First-principles data

[DFT (PBEsol)] Th2CoN3 [Immm], (100) surface, 7.0 Å film (remark: doubtful): largest atomic spin magnetic moment = 0.688 μ_B
[SevenNet-l3i5 (machine-learned potential)] Pb2HfTiO6 [P4mm]: average volume per atom = 13.9 Å³ per atom
[DFT (PBEsol)] (100) HfZr4O10 surface [I4/m], 8.0 Å film: average nearest-neighbor distance = 2.008 angstrom, height difference between the highest and lowest nuclei in the film = 7.396 angstrom, shortest interatomic distance = 1.936 angstrom
[PET-OMat-S (machine-learned potential)] (010) ScAl3N4 surface [Cm], 4.8 Å film: E_surf = 1.83 J m⁻²
[PBEsol+U] MgZnSi2N4 [Pc], neutral Mg vacancy (V(Mg)), 32-atom cell: total magnetization of the cell = 2 μ_B, largest atomic spin magnetic moment = 0.283 μ_B
[AM05] SiGe [P1] (remark: doubtful: it includes the strain energy of another functional's geometry): mixing energy relative to Ge and Si in the R-3 structure = 17.98 meV atom⁻¹
[DFT (PBEsol)] rock-salt SnSe [Fm-3m], (110) surface, 18.9 Å film: E_surf = 0.43 J m⁻²
[PW91] (111) AuCu3-type LaSn3 surface, 13.7 Å film (remark: doubtful: it includes the strain energy of another functional's geometry): E_surf = 0.42 J m⁻²
[r²SCAN+D3(BJ)] MgSn2O3 [Cmme], sheet, 1 layer: electron affinity = 2.58 eV
[PBE+D3(BJ)] HfVS4 [P2/m]: mean interlayer distance = 5.582 angstrom
[DFT (PBEsol)] TiMo2Si6 [C222]: density of states N(E) averaged over approximately EF ± 0.4 eV = 0.361 states/eV per atom
[DFT-LDA] ZrTiSeS5, two-dimensional crystal (remark: doubtful): E_vac − E_VBM = 5.89 eV
[DFT (PBEsol)] AlGa2As3 [P3m1]: E_f = -0.35 eV atom⁻¹
[HSE06@PBE] ZnSn2O5 [Cmcm], (001) surface, 10.4 Å film: E_vac − E_VBM = 8.01 eV
[DFT-LDA] (110) LaSO surface [Cmce], 8.0 Å film: electron affinity = 1.90 eV
[DFT (PBEsol)] beta-Ge3N4 [P63/m]: a-axis length = 8.056 angstrom, lattice constant c = 3.084 angstrom [measured: a = 8.038, c = 3.074 Å (β)]
[SevenNet-l3i5 (machine-learned potential)] Cr2WMoN4 [P3m1], Ti substituting for Mo, 1 in 4: energy of substitution = -2.82 eV
[rigid-ion Morse (force field)] TiO2(B) (remark: doubtful: it relaxed to a cell whose proportions differ from the given one's by over 8%): average volume per atom = 12.3 Å³ per atom [measured: TiO2 (P42/mnm): volume 10.41 Å³/atom (diffraction)]
[DFT (PBEsol)] (111) Mo surface, 3.6 Å film: E_surf = 3.36 J m⁻² [measured: Mo (Im-3m): mean surface energy 1.96 J/m² (solid at melting point)]
[r2SCAN meta-GGA] (100) Mg4ZnS5 surface [C2/m], 5.3 Å film (remark: doubtful: it includes the strain energy of another functional's geometry): E_surf = 1.12 J m⁻²
[r2SCAN meta-GGA] (110) CoPd surface [Pmmm], 8.5 Å film: density of states N(E) averaged over approximately EF ± 0.2 eV = 0.731 states/eV per atom, spin polarization near the Fermi level = -69.08 %, largest atomic spin magnetic moment = 2.163 μ_B
[DFT (PBEsol)] InGa4Sb5 [Cm]: E_f = -0.12 eV atom⁻¹
[DFT (PBEsol)] (110) CoSi2 surface [P4/mmm], 5.7 Å film: density of states N(E) averaged over approximately EF ± 0.2 eV = 0.358 states/eV per atom, largest atomic spin magnetic moment = 0.000 μ_B
[DFT (PBE)] CaGe2 [P-3m1]: a-axis length = 4.061 angstrom, lattice constant c = 4.987 angstrom, mass density = 4.321 g/cm3, average nearest-neighbor distance = 2.733 angstrom, Ge–neighbour distance averaged over the 3 closest atoms = 2.570 angstrom